B1 LiCl was studied in HSE06@PBE, where its calculated band gap equals 7.88 eV. Measurements on LiCl (Fm-3m) find a band gap of 9.4 eV (NaCl structure). rhombohedral Li4TaBiNb2O12 in R3 (uniaxially strained by +1.5% along [0001]) was studied in optB88-vdW (remark: doubtful: it includes the strain energy of another functional's geometry), where its energy relative to the unstrained structure equals -0.289 meV/atom. trigonal AgCu2In in P3m1 was studied in vdW-DF-cx (remark: doubtful), where its near-Fermi-level density of states (DOS, window half-width ≈ 0.2 eV) equals 0.278 states/eV per atom. Within HSE06 hybrid DFT, rutile MgF2 in P4_2/mnm is found to have a calculated band gap of 9.15 eV. As measured, MgF2 (P42/mnm) has a band gap of 12.4 eV (reflectance). Within r2SCAN meta-GGA, trigonal InAl2N2As in P3m1 is found to have an E_f of -0.46 eV per atom. monoclinic Ge3Si3N8 in Cc ((001) biaxial strain, ε = +3%) was studied in GGA-PBEsol, where its effective mass of electrons equals 0.35 m_0. Within GGA-PBEsol, an atomically thin sheet of MoO3 (biaxially strained in plane by +1.2%) is found to have an average nearest-neighbour interatomic distance of 1.763 Å, an out-of-plane distance between the outermost atoms of 6.195 Å, a distance from molybdenum to the closest atom in its first coordination shell of 1.673 Å and a longest Mo–neighbour distance in the first coordination sphere of 2.163 Å. cubic CsKPtF6 in F-43m was studied in GGA-PBEsol, where its theoretical density equals 4.827 g/cm^3, its average nearest-neighbour interatomic distance equals 2.198 Å, its lattice parameter a equals 8.715 Å and its average Pt-site bond length (6 nearest neighbors) equals 1.943 Å. trigonal La5AlO9 in P3m1 was studied in SevenNet-l3i5 (machine-learned potential) (remark: without LO-TO splitting), where its highest Γ-point phonon frequency equals 708 cm^-1. Within CHGNet 0.3.0 (machine-learned potential), an atomically thin sheet of FeCoO4 (biaxially strained in plane by +4%) is found to have an energy relative to the unstrained structure of 14.67 meV/atom and an average in-plane stress (tensile positive) of 2.695 N/m. monoclinic Ba4InNbO8 in C2/m (at p = 6 GPa) was studied in GLLB-SC, where its directionally averaged hole effective mass (harmonic mean) equals 1.774 m_0. Within HSE03, a sheet of BiScSeTe2 is found to have a calculated direct gap Eg,dir of 1.431 eV.